Computed values

compound	symmetry	system	expt.	functional	remark	calculated band gap [eV]
LaAgZn2Al	Imm2, orthorhombic	-	-	HSE06 hybrid DFT	-	0.00
vacancy-ordered double perovskite rubidium hexachlorotitanate	Fm-3m, cubic	-	-	B3PW91	-	3.81
ZnSnO3 (zinc metastannate)	Amm2, orthorhombic	-	ZnSnO3 (R-3): optical gap = 3.7 eV (at an unstated temperature, by optical absorption)	DD-r2SCANH	-	3.53
LuInGa2N4	P3m1, trigonal	constrained to the ScInGa2N4 lattice	-	DD-PBE0	-	2.14
Sc2SSe2	Immm, orthorhombic	P = 2 GPa	-	DFT (PBEsol)	doubtful: the gap is so narrow that the bands may be crossed or inverted	0.05
Cd3SbBr3	Pm, monoclinic	-	-	GW (G0W0@r2SCAN)	-	1.69
ordered Ge0.75Si0.25	R3m, rhombohedral	+1% (0001) biaxial strain	-	GFN1-xTB (tight binding)	-	0.31
Zr3NiO	Cmcm, orthorhombic	+1.5% (010) biaxial strain	-	WC	-	0.00
Na2YSbO4	P2/m, monoclinic	-	-	HSE06 hybrid DFT	-	2.11
ordered Ba0.5Sr0.5AgSb	P-3m1, trigonal	-	-	r2SCAN meta-GGA	-	0.25
Ti3Ta3Si4	Amm2, orthorhombic	-	-	HISS	-	0.00
As2O3	Pnma	-	As2O3 (phase not stated): band gap = 4.0 eV	HSE06+D3(BJ)	-	3.44
K3GeSe3	C2/m, monoclinic	-2.4% (010) biaxial strain	-	DFT (PBEsol)	-	1.90
TeO3 (tellurium trioxide)	R-3c, rhombohedral	under biaxial strain of -4.5% in the (11-20) plane, other dimensions fixed	unstrained TeO3 (VF3-type rhombohedral (phase I, beta-TeO3), R-3c): band gap = 3.25 eV (powder)	DFT (PBEsol)	-	1.79
Ni2TaAl3	Cmmm	-	-	r2SCAN meta-GGA	-	0.00
ordered Mg0.75Cd0.25Te	P-43m, cubic	-1.5% [111] uniaxial strain	Mg0.75Cd0.25Te (alloy, F-43m): band gap = 2.8 eV (film)	HSE06 hybrid DFT	-	2.64
KIrSe2	R-3m, rhombohedral	-	-	DFT (PBEsol)	-	0.85
AgCuAl2Te4	I-42m, tetragonal	-	-	DFT (PBEsol)	-	0.59
NbTi3C2N2	I4/mmm, tetragonal	-	-	HSE06 hybrid DFT	-	0.00
Ga3AlN3As	Cm, monoclinic	-	-	HSE06 hybrid DFT	-	0.00
Ca3MnC4	C2/m, monoclinic	-	-	PBEsol+DMFT	-	0.00
FrRb2Ag3As2	R-3m, rhombohedral	constrained to the FrRb2Ag3P2 lattice	-	DD-r2SCANH	-	2.12
Ba2LaNbO6	R-3, rhombohedral	+0.8% (0001) biaxial strain	-	r2SCAN+rVV10	-	3.65
NbSe3S8	C2, monoclinic	-	-	rVV10	-	0.00
HgPb2I2Cl2	Cm, monoclinic	-	-	HSE06 hybrid DFT	-	2.27
Sr2AlO3H	I4mm	at 3 GPa	-	r2SCAN+rVV10	-	4.27
Ag2GeSeTe2	Cmc2_1, orthorhombic	-	-	GW (G0W0@r2SCAN)	-	0.49
Cs3VO4 (cesium orthovanadate)	Imm2, orthorhombic	-	-	HISS	-	5.77
MgSc2Pd3	P4/mmm	-	-	DFT-LDA	-	0.00
LaNiSi2	R-3m	on the lattice of SrNiSi2	-	HSE06 hybrid DFT	-	0.00
ordered Zr0.25Ti0.75Te2	R-3m, rhombohedral	-0.5% [1-100] uniaxial strain	-	HSE06+D3(BJ)	-	0.00
ordered Cd0.2Zn0.8S0.6Te0.4	R3m, rhombohedral	P = 4 GPa	-	GW (G0W0@r2SCAN)	-	1.56